First-principles data

[HISS] MgTaGe, (001)-oriented film, about 14 Å thick (on the ordered crystal's own axes), with Al for the outermost Mg: theoretical energy gap = 0.00 eV
[r²SCAN+SOC] In3AsS2 [Immm], (100) surface, 7.9 Å film: theoretical energy gap = 0.00 eV
[DFT-HSE06] Fr2BiF6 [No. 164]: theoretical energy gap = 0.00 eV
[HISS] Y4PtIn3, (110)-oriented film, about 10 Å thick (on the ordered crystal's own axes), with Sc for the outermost Y: theoretical energy gap = 0.00 eV
[DFT-HSE06] Ba4SrCa3Bi4 [I-42m]: theoretical energy gap = 0.00 eV
[sX-LDA] In2ZrSe3 [P21/m], sheet, 1 layer: theoretical energy gap = 0.39 eV
[DFT-r2SCAN] Sn5S6 [No. 12], (110) slab, 11.8 Å film (remark: doubtful: the cells may differ in a second way, such as a distortion that only some of them made, so their differences needn't come from the stated change): theoretical energy gap = 0.99 eV
[HSE06+D3(BJ)] GeP [R3m], sheet, 1 layer: theoretical energy gap = 2.18 eV [experimental value: bulk GeP (C2/m): band gap 0.9 eV]
[HISS+SOC] V4Ni2Pd [No. 65]: theoretical energy gap = 0.00 eV
[SCAN+rVV10] BeAg2I4 [No. 121], (101) slab, 16.7 Å film: theoretical energy gap = 2.98 eV
[HISS] Al4NP3 [R3m], (11-20) surface, 9.2 Å film: theoretical energy gap = 2.12 eV
[DFT-HSE06] CoNi2Cu [No. 123], (110) slab, 3.5 Å film: theoretical energy gap = 0.00 eV
[DFT-HSE06] Ti3TaCoAl5 [No. 99], (110) slab, 5.9 Å film: theoretical energy gap = 0.00 eV
[DFT (LDA)] LaYAgZn [No. 216]: theoretical energy gap = 0.00 eV
[OFR2] Cu2InGaSe4 [No. 82]: theoretical energy gap = 1.30 eV
[DFT-HSE06] NbV2Mo3Si2 [No. 5]: theoretical energy gap = 0.00 eV